Calculated properties

Formula, Symmetry, Functional, Result, lab value
CaFeAl2, Cmcm, r2SCAN, V/N 19.5 Å3/atom, -
LuRu3B2, P6/mmm, r2SCAN, V/N 12.8 Å3/atom, volume = 12.88 Å³/atom (diffraction)
Mn2Fe4O3(PO4)3, "C2/c, No. 15", r2SCAN+U, mass density 4.08 g/cm3; E_compound − E_competing phases 30 meV/atom, -
K4CuSb3, "P-1, No. 2", r2SCAN, mass density 3.31 g/cm3; E_compound − E_competing phases 44 meV/atom; cohesive energy Ec 2.33 eV per atom, -